When ordered Sn0.5Si0.125Ge0.375 (P3m1) ((0001) plane strained biaxially by +1.5%) is calculated with r²SCAN, the volume per atom is 29 A^3/atom.

We ran SevenNet-l3i5 (machine-learned potential) on CdSe (Fm-3m) and found that its modulus of rigidity (Hill average) is 27.13 GPa, its VRH-averaged elastic modulus E is 71.39 GPa and its energy difference ΔE with respect to the wurtzite phase is 143.3 meV per atom. In the lab, CdSe (P63mc) shows a shear modulus of 15.3 GPa and a Young's modulus of 42.17 GPa (polycrystal, 295 K, from pulse-echo speeds of sound).

When half-Heusler LiMgP (F-43m) (under uniaxial strain of +1% in the [110] direction, other dimensions fixed) is calculated with GW (G₀W₀@PBE), the computed electronic band gap is 2.3 eV. Measurements on unstrained LiMgP (cubic MgAgAs type (C1b, half-Heusler), F-43m) find a band gap of 2.3 eV (powder, 300 K, UV-Vis diffuse reflectance).

When SrAg2Si2 (I4/mmm) (at 2 GPa) is calculated with PBE, the volume per atom is 20 A^3/atom. Measurements on SrAg2Si2 (I4/mmm) at ambient pressure find a volume of 20.11 Å³/atom (diffraction).

When a two-dimensional structure of CrTe2 (+1% in-plane uniaxial strain perpendicular to the shortest lattice vector) is calculated with PBEsol (remark: doubtful), the E_strain is 0.336 meV per atom.

When layered perovskite KLaO4Ti (+1.6% (001) biaxial strain, out-of-plane dimension fixed) is calculated with r²SCAN (remark: doubtful), the hole effective mass (harmonic mean over directions) is 5.915 m_e.

We ran r²SCAN+rVV10 on S2Se2SnW (P3m1) and found that its volume per atom is 22 A^3/atom.

When O6Pb2SnZr (P4mm) is calculated with PBE, the computed electronic band gap is 2.4 eV.

When Al2LuO6Y (P-3m1) (+1.2% [0001] uniaxial strain) is calculated with r²SCAN, the unit-cell edge length a is 3.398 Å, the lattice constant c is 11.57 Å, the D_calc is 5.937 g cm⁻³, the average nearest-neighbor distance ⟨d_NN⟩ is 1.934 Å, the shortest Al–neighbor distance in the first coordination shell is 1.824 Å and the largest Al–ligand distance in the first coordination shell is 1.962 Å.

When ordered In0.5AlGa0.5O3 (R3) is calculated with PBEsol, the unit-cell edge length a is 5.031 Å, the lattice constant c is 13.42 Å, the D_calc is 5.663 g cm⁻³ and the average nearest-neighbor distance ⟨d_NN⟩ is 1.922 Å.

When Hf2Li (I4/mmm) is calculated with PBEsol, the C13 is 41.04 GPa, the C33 is 35.97 GPa, the C44 is 44.01 GPa, the ν_H is 0.235, the v_L (polycrystal) is 2.979 km/s and the transverse acoustic velocity v_T in polycrystalline form is 1.752 km/s.

When LaO6Sc2Y (P-3m1) ((10-10) plane strained biaxially by +1%) is calculated with LDA, the computed electronic band gap is 3.0 eV.